Computed values

| Crystal | Symmetry | System | Functional | Result | experimental value |
|---|---|---|---|---|---|
| Ir4NiSi10 | I4/m | - | MACE-MPA-0 (machine-learned potential) | lowest q = 0 optical phonon frequency ν_opt (minus sign if imaginary) 83.01 cm^-1 | - |
| Hf5Al2C3 | R-3m | - | PET-OMat-S (machine-learned potential) | V/N 15.9 A^3/atom | - |
| RuCuCo | Imm2 | on the lattice of RuIrCo | PBE | mean density of states in a window of roughly ±0.2 eV centred on EF 1.382 states/eV per atom; ⟨vF⟩ 2.377 10⁵ m/s; spin polarisation near the Fermi level 10.36 %; largest on-site spin moment 1.381 μB | - |
| B2 RhFe | Pm-3m | - | PBE | magnetic moment per atom 2.11 μ_B/atom | saturation moment per atom 1.85 μB (CsCl-type, polycrystal, 52.0 at.% Rh; high-temperature ferromagnetic phase, extrapolated to 0 K, magnetization) |
| potassium hexahydridoplatinate(IV) | Fm-3m | - | AM05 | V/N 15.1 A^3/atom | - |
| TaMoGe2Si2 | Amm2 | - | MACE-MPA-0 (machine-learned potential) | lowest q = 0 optical phonon frequency ν_opt (minus sign if imaginary) 120.7 cm^-1 | - |
| Zn4S3O | Cm | - | PBE+D3(BJ) | electron effective mass 0.17 mₑ | - |
| Mo9PtTiCu | P4mm | - | MACE-MPA-0 (machine-learned potential) | heat of formation 0.11 eV atom⁻¹ | - |
| ordered PbHf0.5Ti0.5O3 | P4/mmm | - | PBE | V/N 13.4 A^3/atom | - |
| titanium orthosilicate | I-4 | - | r²SCAN | V/N 20.7 A^3/atom | - |
| ordered ReS0.5Se1.5 | P3m1 | on the lattice of W2SSe3 | LDA | mean density of states in a window of roughly ±0.2 eV centred on EF 0.819 states/eV per atom | - |
| SbNbO4 | Cmmm | at 12 GPa | HSEsol | calculated VBM–CBM gap 0.29 eV | SbNbO4 (Pna21) at ambient pressure: band gap 3.1 eV (powder, diffuse reflectance) |